Calculated properties

| Compound | Space group | Case | Method | Remark | Volume [A^3/atom] | lab value |
|---|---|---|---|---|---|---|
| monoclinic Pb2Sn2S3Se | Cm | - | r²SCAN | - | 27 | - |
| monoclinic Cd4Mg2TeSSe4 | C2/m | (001) plane strained biaxially by -2.25% | r²SCAN | - | 22 | - |
| hexagonal AgBaGe | P-6m2 | - | GGA-PBEsol | - | 28 | - |
| monoclinic ZnCd5Te4Se2 | Cm | - | Stillinger-Weber (force field) | - | 31 | - |
| monoclinic RbHS (rubidium hydrosulfide) | P21/m | (010) plane strained biaxially by -1.5% | LDA | - | 23 | - |
| Ga2AlInP4 | Amm2 | - | GFN1-xTB (tight binding) | - | 23 | - |
| cubic Ru2ZrGe | Fm-3m | - | LDA | - | 15 | - |
| tetragonal Ga4InCuS8 | P-42m | - | r²SCAN | - | 21 | - |
| tetragonal CuRu | P4mm | - | r²SCAN | - | 13 | - |
| ScAgCuMg | F-43m | - | r²SCAN | - | 18 | - |
| RbAuICl | R3m | - | optPBE-vdW | doubtful: it relaxed to a cell whose proportions differ from the given one's by over 8% | 50 | - |
| monoclinic Sn16Sr7Ba | Pm | - | PET-OMAD-S (machine-learned potential) | - | 31 | - |
| SnPtO4 | I41md | - | SG4 | - | 11 | - |
| tetragonal Bi2AlIn | I-42d | - | GGA-PBEsol | - | 35 | - |
| tetragonal Al2LiKSi2 | P4mm | - | r²SCAN | - | 23 | - |
| tetragonal AlW | P4/nmm | - | LDA | - | 15 | - |
| double perovskite strontium aluminum niobate | - | - | vdW-DF2 | - | 13 | - |
| monoclinic Zn5S2SeTe2 | Cm | (001) plane strained biaxially by +2% | SevenNet-0 (machine-learned potential) | - | 25 | - |
| hexagonal MgCN2 (magnesium cyanamide) | P63/mmc | - | LDA | - | 11 | - |
| orthorhombic Cd4HgSe4Te | Imm2 | - | Stillinger-Weber (force field) | - | 29 | - |
| H4SnN2F2 | C2/m | - | HSE06+D3(BJ) | - | 9 | volume = 9.46 Å³/atom (293 K, diffraction) |
| orthorhombic Sn2ZnMgO6 | Imm2 | - | MS1 | - | 17 | - |
| cubic YLa3O | Pm-3m | - | r²SCAN | - | 28 | - |
| orthorhombic Ni2CuLa2 | Immm | - | vdW-DF-C09 | - | 19 | - |
| monoclinic Ga2S2Te | Cc | - | r²SCAN | - | 26 | - |
| orthorhombic NiCu3La6 | Amm2 | uniaxial strain ε = -0.5% along [010] | PET-OMAD-S (machine-learned potential) | - | 24 | - |
| orthorhombic YScO3 (yttrium scandate) | Imma | under an applied pressure of 5 GPa | GGA-PBEsol | - | 12 | - |
| monoclinic GaFe2C | C2/m | - | PET-OMat-S (machine-learned potential) | not the ground state | 11 | - |
| wolframite-type InVO4 | P2/c | - | r²SCAN | - | 11 | InVO4 (Cmcm): volume = 13.53 Å³/atom (diffraction) |
| cubic ZnRuCs2C6N6 | Fm-3m | - | MACE-MPA-0 (machine-learned potential) | - | 20 | - |
| Na2HgTe | Fm-3m | - | PET-OMat-S (machine-learned potential) | - | 28 | - |
| tetragonal VNa2KO4 | I-42m | under an applied pressure of 7.5 GPa | PET-MAD-S 1.6 (machine-learned potential) | - | 13 | - |